DFT results

Hg₃Al (space group I4/mmm, #139) was studied in PBEsol, where its unit-cell edge length a equals 4.228 angstrom, its cell length c equals 9.780 angstrom, its theoretical density equals 11.94 g/cm³ and its mean distance to the closest neighbouring atom equals 2.990 angstrom. ZnS (space group P6₃mc, #186) (on the lattice of ZnSe) was studied in PBE0@PBE, where its calculated energy gap equals 3.17 eV. When unstrained ZnS (phase not stated) is measured, the band gap is 3.8 eV (direct). Li₄NaF₅ (space group I4/mmm, #139) (+1.12% shear strain between [001] and [100]) was studied in vdW-DF-cx (remark: doubtful), where its direction-averaged hole mass m_h (harmonic mean) equals 2.362 m₀. lanarkite (Pb₂SO₅) was studied in r2SCAN, where its CBM effective mass equals 0.59 m₀. 4H-SiC (+2.25% biaxial strain in the (0001) plane, other dimensions held) was studied in LDA (remark: without LO-TO splitting), where its highest-frequency Γ mode without LO–TO splitting equals 890 cm^-1. Experimentally, unstrained SiC (3-layer polytype, F-43m) has a highest zone-centre phonon of 795 cm⁻¹ (Raman). Within PBE+D3(BJ), w-BN (-3% uniaxial strain along [11-20]) is found to have a calculated direct gap E_g,dir of 8.003 eV. Experiment gives BN (hexagonal layered, P63/mmc) a smallest direct gap of 6.36 eV (film, 300 K, photocurrent excitation spectroscopy). Within HSE06+D3(BJ), a sheet of Al2NCl is found to have an EA of 2.56 eV. cubic ZrO₂ (space group Fm3̄m, #225) (at 7.5 GPa) was studied in mBJ, where its CBM effective mass equals 1.01 m₀. Within PBE, BeZr₂Co₅C₂ (space group P4/mbm, #127) is found to have a V/N of 10.8 Å3/atom. Within BLYP, ZnNiO2 (space group R-3m) is found to have a net magnetization of 0.50 μB per atom. Within PBE, Ni₂Al₂Si (space group P6₃/mmc, #194) is found to have a maximum local spin moment of 0.000 Bohr magnetons. Within SevenNet-0+D3(BJ) (machine-learned potential), rhombohedral Ba₂BiTaO₆ (+0.8% biaxial strain in the (0001) plane) is found to have a lowest zone-centre optic mode frequency (negative when imaginary) of 50.61 cm^-1.